DFT results

Task: estimate the DFT-r2SCAN result for AgSbSn in No. 166 (remark: doubtful).
Answer: N(E) within ~0.2 eV of E_F 0.261 states/eV per atom

Q: What does DFT-r2SCAN give for Ru7Sn3 in No. 12?
A: The N(E) within ~0.2 eV of E_F is 1.061 states/eV per atom.

Task: estimate the v2-sregTM result for Hf2CAs in No. 194 ((0001) in-plane biaxial strain of -1%).
Answer: N(E) within ~0.2 eV of E_F 0.491 states/eV per atom

Task: estimate the DFT-r2SCAN result for LaPdPb2 in No. 63.
Answer: N(E) within ~0.2 eV of E_F 0.417 states/eV per atom

As measured, unstrained Mn3Si (DO3, Fm-3m) has an ordered moment of 0.19 μB (for Mn, A,C site).
Task: estimate the MS-PBEl result for Mn3Si in Fm-3m (+0.5% biaxial strain in the (001) plane).
Answer: N(E) within ~0.2 eV of E_F 0.465 states/eV per atom, mean carrier speed at the Fermi energy 2.766 10⁵ m/s, spin polarization ratio near the Fermi energy -87.86 % and maximum local spin moment 1.402 μB

Task: estimate the DFT (LDA) result for NbSnS4 in No. 12.
Answer: N(E) within ~0.2 eV of E_F 0.427 states/eV per atom

Q: What does WC give for Rh3Te2 in R32?
A: The N(E) within ~0.2 eV of E_F is 0.665 states/eV per atom.

Measurements on Co4N (Pm-3m) find an ordered moment of 1.43 μB (film, for Co, 300 K, XMCD).
Q: What does AM05+SOC give for Co4N (tetracobalt nitride) in No. 221 (uniaxially strained by -1% along [001])?
A: The N(E) within ~0.2 eV of E_F is 1.354 states/eV per atom, the maximum local spin moment is 1.890 μB and the magnitude of the largest atomic orbital magnetic moment is 0.146 μB.

Q: What does vdW-DF2 give for CrRh2Te4 in No. 12 ((100) in-plane biaxial strain of -3%)?
A: The N(E) within ~0.2 eV of E_F is 0.601 states/eV per atom, the spin polarization ratio near the Fermi energy is -11.39 % and the maximum local spin moment is 2.774 μB.

Task: estimate the DFT-PBEsol result for Au2CuSnTe4 in No. 121.
Answer: N(E) within ~0.2 eV of E_F 0.417 states/eV per atom, VRH shear modulus G 14.55 GPa, VRH-averaged elastic modulus E 40.28 GPa, C11 68.12 GPa, C12 51.50 GPa and C13 52.96 GPa

Task: estimate the DFT-r2SCAN result for Al4N2PAs in R3m.
Answer: N(E) within ~0.2 eV of E_F 0.076 states/eV per atom

Task: estimate the PBEsol+SOC result for SmCoSi in No. 129 (at 3 GPa).
Answer: N(E) within ~0.2 eV of E_F 3.082 states/eV per atom, maximum local spin moment 5.412 μB and magnitude of the largest atomic orbital magnetic moment 1.676 μB

Q: What does DFT-r2SCAN give for Pt2B in No. 194?
A: The N(E) within ~0.2 eV of E_F is 0.537 states/eV per atom.

Q: What does DFT-HSE06 give for Ti3GaC in No. 221 ((001) in-plane biaxial strain of +1.5%)?
A: The N(E) within ~0.2 eV of E_F is 0.461 states/eV per atom, the ΔE vs. the undeformed cell is 7.802 meV per atom and the mean in-plane stress σ_∥ (positive = tensile) is 5.646 GPa.

Task: estimate the DFT-r2SCAN result for MgMnPd6 in No. 107.
Answer: N(E) within ~0.2 eV of E_F 0.785 states/eV per atom, spin polarization ratio near the Fermi energy -21.52 % and maximum local spin moment 4.179 μB

Q: What does DFT-HSE06 give for HgO (mercury oxide) in No. 139?
A: The N(E) within ~0.2 eV of E_F is 0.226 states/eV per atom and the mean carrier speed at the Fermi energy is 3.397 10⁵ m/s.

Q: What does DFT-HSE06 give for PtCuNi in No. 156?
A: The N(E) within ~0.2 eV of E_F is 0.247 states/eV per atom, the spin polarization ratio near the Fermi energy is 9.29 % and the maximum local spin moment is 1.287 μB.

Q: What does LDA+SOC give for SrPd3Cu2 in No. 191 (cell parameters taken from SrPd3Au2)?
A: The N(E) within ~0.2 eV of E_F is 0.408 states/eV per atom.

Q: What does DFT-r2SCAN give for Mn3SiTe4 in No. 121 (remark: not the ground state)?
A: The N(E) within ~0.2 eV of E_F is 0.619 states/eV per atom, the spin polarization ratio near the Fermi energy is -68.50 % and the maximum local spin moment is 4.079 μB.

Q: What does DFT-r2SCAN give for CoRu8 in I4/mmm?
A: The N(E) within ~0.2 eV of E_F is 1.094 states/eV per atom, the VRH shear modulus G is 195.6 GPa, the VRH-averaged elastic modulus E is 489.1 GPa, the C11 is 620.6 GPa, the C12 is 121.6 GPa and the C13 is 235.8 GPa.

Q: What does DFT (LDA) give for Pd4AuIn in No. 12?
A: The N(E) within ~0.2 eV of E_F is 0.499 states/eV per atom.

Task: estimate the DFT-r2SCAN result for Ti2Ni3 in No. 63 (uniaxially strained by +3% along [100]).
Answer: N(E) within ~0.2 eV of E_F 0.710 states/eV per atom, ΔE vs. the undeformed cell 6.842 meV per atom and σ (uniaxial, tension positive) 5.822 GPa

Task: estimate the DFT-PBEsol result for TaMoRh8 in No. 65 ((001) in-plane biaxial strain of -1%).
Answer: N(E) within ~0.2 eV of E_F 1.078 states/eV per atom, ΔE vs. the undeformed cell 3.574 meV per atom and mean in-plane stress σ_∥ (positive = tensile) -4.154 GPa

Q: What does LAK give for hexagonal zirconium ruthenium phosphide (remark: doubtful: the average over energy may be far from the value at the Fermi level itself, and can even change the other way)?
A: The N(E) within ~0.2 eV of E_F is 0.593 states/eV per atom.